orthorhombic Sr2BiTaO6 [Pmm2, #25] was studied in DFT (r2SCAN) (remark: doubtful: it includes the strain energy of another functional's geometry), where its formation energy per atom equals -2.64 eV per atom.

Within DFT (PBE), KScHf2O6 [P4/mmm] is found to have a conduction-band effective mass of 0.95 m0.

beta-trisilicon tetranitride (relaxed from P63/m) was studied in DFT (PBEsol), where its formation energy per atom equals -1.26 eV per atom. When it is measured, the formation enthalpy is -828 kJ/mol (powder, 298.15 K, fluorine combustion calorimetry).

Within r2SCAN+D3(BJ), a freestanding sheet of ScBiSe2Te (remark: without LO-TO splitting) is found to have a highest optical phonon frequency at Γ of 258 cm⁻¹.